Simulation summary

TiCrCN (R3m) / SCAN (remark: doubtful: it includes the strain energy of another functional's geometry) / ΔE_f: -0.93 eV/atom
cubic perovskite strontium titanium trioxide / LAK / mean atomic volume: 12.3 Å^3/atom; vs expt.: volume = 11.91 Å³/atom (diffraction)
ordered Zn₂Ge₀.₅Si₀.₅O₄ (I-4) / PBE (remark: without LO-TO splitting) / highest Γ-point phonon frequency: 850 cm-1
ordered Zn₀.₅Hg₀.₅Te (R3m), (0001) in-plane biaxial strain of -2% / Stillinger-Weber (force field) / mean atomic volume: 30.2 Å^3/atom
Al₂CrB₂ (Imm2) / PBE (remark: doubtful: it includes the strain energy of another functional's geometry) / ΔE_f: 0.10 eV/atom
Cd3ZnTe2Se2 (Amm2), -3.6% uniaxial strain along [001] / r2SCAN / a-axis length: 4.460 Å / b lattice parameter: 8.995 Å / length of lattice vector c: 12.00 Å / D_calc: 5.628 g cm⁻³ / mean distance to the closest neighbouring atom: 2.627 Å / shortest Cd–neighbor distance in the first coordination shell: 2.643 Å
Al₅Ni₄Co (P4/mmm), +1% uniaxial deformation along [100] / PET-MAD-S 1.6 (machine-learned potential) / mean atomic volume: 11.7 Å^3/atom
ordered ZnS₀.₅Se₀.₅ (Pmn2₁) / r2SCAN / static dielectric constant ε_0: 8.9
In₄AsN₃ (P-43m) / LDA / lowest q = 0 optical phonon frequency ν_opt (minus sign if imaginary): 83.44 cm-1
ordered Mg₀.₂₅Zn₀.₇₅O (Pm), (010) in-plane biaxial strain of +0.75% / PBEsol+D3 / calculated lowest direct band-gap energy E_dir: 1.206 eV; vs expt.: Mg0.25Zn0.75O (alloy, wurtzite, P63mc): band gap = 3.8 eV (film, 300 K, optical absorption)
VNb₂TaO₁₀ (Pm), under 4 GPa pressure / PBE+U / average electron effective mass: 1.59 m0
NbTiN₂ (P4/mmm) / r2SCAN / D(E) averaged from about 0.2 eV below to about 0.2 eV above E_F: 0.469 states/eV per atom
GeSi2O6 (C222), +1.6% biaxial strain in the (001) plane / rigid-ion Morse (force field) / mean atomic volume: 15.1 Å^3/atom
2H-tungsten(IV) selenide, -4.5% [0001] uniaxial strain, lateral dimensions fixed / HSE06@PBE / calculated electronic band gap: 1.01 eV; vs expt.: unstrained WSe2 (2H, P63/mmc): band gap = 1.2 eV
Zr₂HfO₆ (P-3m1), under 2 GPa pressure / GW (G₀W₀@PBE) / calculated electronic band gap: 4.86 eV
wurtzite ZnS (P63mc), -1.2% uniaxial strain along [11-20] / PBEsol / mean lateral strain ε_lat: 0.353 %
WTi3Se2Te6 (P3m1) / PBE / D(E) averaged from about 0.4 eV below to about 0.4 eV above E_F: 0.577 states/eV per atom
HfZrSnSe6, sheet, on the lattice of HfZrTiSe6 / PBE / mean distance to the closest neighbouring atom: 2.679 Å / vertical height h between the lowest and highest atoms: 3.278 Å / Sn-site bond length averaged over the 6 nearest neighbours: 2.733 Å
YSi₂NbO₈ (I-4), (001) in-plane biaxial strain of -1.2% / SevenNet-l3i5 (machine-learned potential) / mean atomic volume: 10.2 Å^3/atom
ordered Sn₀.₅Ge₀.₅ (P2) / PBE / D(E) averaged from about 0.4 eV below to about 0.4 eV above E_F: 0.401 states/eV per atom
KEuCo4P4 (Cmmm) / PBE+U / ΔE_f: -0.72 eV/atom
SrPd2Sb2 (I4/mmm), at 8 GPa / LDA / a-axis length: 4.438 Å / length of lattice vector c: 10.64 Å / D_calc: 8.620 g cm⁻³ / mean distance to the closest neighbouring atom: 2.739 Å / Sb-site bond length averaged over the 5 nearest neighbours: 2.602 Å; vs expt.: SrPd2Sb2 (high-temperature form, ThCr2Si2 type, I4/mmm) at ambient pressure: a = 4.588, c = 10.737 Å
HfWCr₂N₄ (P3m1), (0001) in-plane biaxial strain of -2% / r2SCAN (remark: doubtful) / D(E) averaged from about 0.4 eV below to about 0.4 eV above E_F: 0.495 states/eV per atom / strain energy: 16.75 meV per atom / average in-plane normal stress (+ tensile, − compressive): -14.04 GPa
Ag₁₂Eu₂As₇ (P-6) / PBE+U / net magnetic moment μ: 0.66 μB per atom
Pb2ZrTiO6 (Imm2), +2.25% shear strain between [001] and [010] / PBE / average electron effective mass: 0.98 m0
InCu₂ScO₄ (C2/m) / SevenNet-0+D3(BJ) (machine-learned potential) / ΔE_f: -1.79 eV/atom
2H-gallium monoarsenide, (10-10) in-plane biaxial strain of +1% / HSE06@PBE / calculated lowest direct band-gap energy E_dir: 1.046 eV; vs expt.: unstrained GaAs (cubic, F-43m): band gap = 1.4 eV (298 K)
ordered W₀.₆₂₅Mo₀.₃₇₅ (P2), under 8 GPa pressure / PET-MAD-S 1.6 (machine-learned potential) / mean atomic volume: 15.3 Å^3/atom
ordered Ti₀.₂Zr₀.₈O₂ (I4/mmm) / PBEsol / m_h* (harmonic average over directions): 0.665 m0
Cd₈Cr₄Sm (I4/mmm) / PBE / ΔE_f: 0.18 eV/atom
Heusler LiAg2Sn (Fm-3m) / PBEsol / D(E) averaged from about 0.2 eV below to about 0.2 eV above E_F: 0.228 states/eV per atom / ⟨v_F⟩: 12.15 10⁵ m/s / G_VRH: 21.17 GPa / isotropic Young's modulus in the Voigt–Reuss–Hill (VRH) scheme: 58.04 GPa / C11: 82.34 GPa / C12: 71.28 GPa
ordered Ga₀.₇₅Al₀.₂₅P (P3m1), with the lattice vectors of Ga₃AlAs₄ / PBEsol / average electron effective mass: 0.09 m0